Task: estimate the GGA-PBE result for hexagonal potassium manganese telluride K₆MnTe₄ (P6₃mc) (↑↓↑↓ spin stacking of (0001) planes).
Answer: magnetization M 0.0 μB/atom

Task: estimate the GGA-PBEsol result for rhombohedral ordered In₀.₅Sc₀.₂₅Al₀.₂₅N (R3m) (biaxially strained by +1% in the (0001) plane, cell otherwise fixed).
Answer: average distance from each atom to its closest neighbor 2.225 Å, min. Al–1NN distance 2.141 Å and longest Al bond length in the first coordination shell 2.164 Å

Task: estimate the LAK result for HfZrO4 (Cmmm) (+3% uniaxial strain along [001]).
Answer: computed band gap Eg 4.1 eV

Task: estimate the HSE06@PBE result for Bi2O2Se (I4/mmm) (-2.4% uniaxial strain along [001], other dimensions held).
Answer: computed band gap Eg 1.2 eV

Q: What does vdW-DF-cx give for tetragonal ordered Ta₀.₅Nb₁.₅CN (I4/mmm) ((001) in-plane biaxial strain of -1.5%)?
A: The D(E) averaged from about 0.2 eV below to about 0.2 eV above EF is 0.401 states/eV per atom.

Task: estimate the r²SCAN result for hexagonal Co₄C₂AsCl (P6̄m2) (at a pressure of 2 GPa).
Answer: computed band gap Eg 0.0 eV

Task: estimate the RPBE result for cubic ordered Cd₀.₅Zn₀.₅Al₂O₄ (F4̄3m).
Answer: conduction-band effective mass 0.31 m0

Q: What does WC give for cubic calcium thioaluminate (Fd3̄m)?
A: The conduction-band effective mass is 0.51 m0.

Q: What does GGA-PBE give for Sr2ZrTiO6 (Fm-3m) (-1% uniaxial strain along [001])?
A: The atomic volume is 13 Å^3/atom.

Q: What does MS2 give for trigonal lead molybdenum selenide PbMoSe₄ (P3m1)?
A: The D(E) averaged from about 0.2 eV below to about 0.2 eV above EF is 0.678 states/eV per atom.

Q: What does LAK give for cubic ordered Sc₀.₇₅In₀.₂₅N (Pm3̄m)?
A: The incompressibility is 202 GPa.

Q: What does GGA-PBE give for NbVN2 (Pmma)?
A: The atomic volume is 10 Å^3/atom.

Task: estimate the GGA-PBEsol result for trigonal ordered In₀.₅Al₀.₅P₀.₅Sb₀.₅ (P3m1).
Answer: lowest zone-center optical phonon frequency (negative if imaginary) 46.82 cm⁻¹

Q: What does HSE06@PBE give for orthorhombic ordered In₀.₅Al₀.₅N (Pmc2₁) ((001) in-plane biaxial strain of +0.8%)?
A: The computed minimum vertical band gap is 2.289 eV.
Experiment gives In0.5Al0.5N (alloy, wurtzite, P63mc) an optical gap of 2.56 eV (film, sputtered on sapphire, degenerate n-type 10^20-10^21 cm-3, Burstein-Moss shifted).

Task: estimate the r²SCAN result for tetragonal ordered In₀.₅Al₀.₅Sb (P4̄m2) (at a pressure of 8 GPa).
Answer: lowest zone-center optical phonon frequency (negative if imaginary) 31.26 cm⁻¹

Q: What does SevenNet-l3i5 (machine-learned potential) give for rocksalt lithium fluoride?
A: The atomic volume is 9 Å^3/atom.
Measurements on it find a volume of 8.17 Å³/atom (diffraction).